- AlGa$_2$BN$_4$ [P$\bar{4}$2m]: PBEsol softest optical mode frequency at q = 0 (negative if unstable) 199.1 1/cm, mean clamped-ion dielectric constant 5.522, orientationally averaged refractive index in the long-wavelength limit 2.350, signed birefringence (n$_ε$ − n$_ω$) 0.031
- SnSi3 [P3m1], -0.8% biaxial strain in the (0001) plane: PET-OMat-S (machine-learned potential) E(ε) − E(0) 1.464 meV atom⁻¹, direction-averaged in-plane stress σ$_{ip}$ (positive for tension) -1.236 GPa
- half-Heusler titanium cobalt antimonide: r2SCAN softest optical mode frequency at q = 0 (negative if unstable) 237.0 1/cm
- AuBaAs [P6$_3$/mmc]: PET-OMAD-S (machine-learned potential) bulk elastic modulus 57 GPa
- TiSiC$_2$ [P3m1]: PBE reciprocal of the direction-averaged inverse hole effective mass 0.410 mₑ
- zirconium(II) fluoride [I4/mmm]: r2SCAN DOS near E$_F$ (about ±0.2 eV) 0.663 states/eV per atom, average Fermi velocity 2.707 10⁵ m/s, Drude ħω_p (rms average over x, y and z) 3.473 eV, unscreened plasma energy in the basal plane 2.318 eV, ω$_p$ ∥ c 5.044 eV, direction-averaged resistivity scaling figure of merit (ρ$_{0λ}$) 12.66 10⁻¹⁶ Ω m²
- gamma-CuTi-type AgTi: WC theoretical electronic band gap 0.00 eV
- thallium bismuth disulfide [R$\bar{3}$m]: PBE (remark: doubtful: the gap is so narrow that the bands may be inverted) reciprocal of the direction-averaged inverse hole effective mass 0.143 mₑ
- Zn$_2$MgTe$_3$ [P3m1]: PBEsol V/N 29.7 Å^3/atom
- Al$_2$CoRu [P4/mmm]: PBE V/N 12.7 Å^3/atom
- ordered AlP$_{0.25}$As$_{0.75}$ [I$\bar{4}$2m]: PBEsol softest optical mode frequency at q = 0 (negative if unstable) 99.01 1/cm, mean clamped-ion dielectric constant 9.223, direction-averaged lattice contribution to the thermal conductivity at 300 K 43.76 W m⁻¹ K⁻¹, lattice thermal conductivity perpendicular to the c axis at 300 K 45.16 W m⁻¹ K⁻¹, c-axis lattice thermal conductivity at 300 K 40.96 W m⁻¹ K⁻¹, average κ$_L$ at 300 K (isotopically pure) 43.76 W m⁻¹ K⁻¹
- zincblende cadmium(II) telluride, at 1.5 GPa: PBEsol (remark: doubtful) mean clamped-ion dielectric constant 9.277, orientationally averaged refractive index in the long-wavelength limit 3.046 [expt.: CdTe (zincblende, F-43m) at ambient pressure: electronic permittivity 7.1 (300 K), refractive index 2.6 (infrared)]
- theta-tantalum(III) nitride [P$\bar{6}$m2], at 12 GPa: PBE V/N 10.6 Å^3/atom [expt.: TaN (P-6m2) at ambient pressure: volume 10.78 Å³/atom (diffraction)]
- ordered BaTe$_{0.5}$Se$_{0.5}$ [P4/mmm]: PET-OMAD-S (machine-learned potential) V/N 38.8 Å^3/atom
- B2 CoAl [Pm-3m], -2% uniaxial strain along [001]: optB88-vdW DOS near E$_F$ (about ±0.2 eV) 0.425 states/eV per atom, E(ε) − E(0) 3.260 meV atom⁻¹, uniaxial normal stress (compression negative) -5.190 GPa
- Ga$_2$AgTi [P4/mmm]: PET-OMAD-S (machine-learned potential) Hill shear modulus 42.28 GPa, Hill-averaged Young's modulus 112.0 GPa, C11 145.3 GPa, C12 84.61 GPa, C13 89.73 GPa, C33 141.0 GPa